Calculated properties

ScCoIr2B2 (space group Cmmm, no. 65) was studied in r²SCAN, where its mean atoms-in-molecules (AIM) basin volume for Sc equals 10.4 Å³, its mean atoms-in-molecules (AIM) basin volume for Co equals 10.8 Å³, its mean atoms-in-molecules (AIM) basin volume for Ir equals 17.8 Å³ and its mean atoms-in-molecules (AIM) basin volume for B equals 7.1 Å³.
Within r²SCAN, Mg5Bi (space group Cmmm, no. 65) is found to have an unscreened Drude plasma frequency ħω_p of 6.80 eV, a minimum principal-axis bare plasma energy ħω_p,min of 6.74 eV, an energy of the lowest-lying plasmon of 11.67 eV, a localised surface plasmon Q factor (−ε_1/ε_2) for 633 nm light of 0.87, a solar absorptance of an opaque sample of 22 % and a visible light transmission (VLT) through a 10 nm film of 19 %.
Within r2SCAN+rVV10, Sr2CdUS5 (space group Cmc21, no. 36) is found to have a calculated band gap of 0.47 eV.
Within HSE06, LiCrSi2O6 pyroxene (space group C2/c, no. 15) is found to have a magnitude of the largest Cr magnetic moment within atomic spheres of 2.42 μB. In the lab, LiCrSi2O6 (monoclinic pyroxene, low-temperature, P21/c) shows an ordered moment of 2.06 μB (powder, for Cr, neutron diffraction).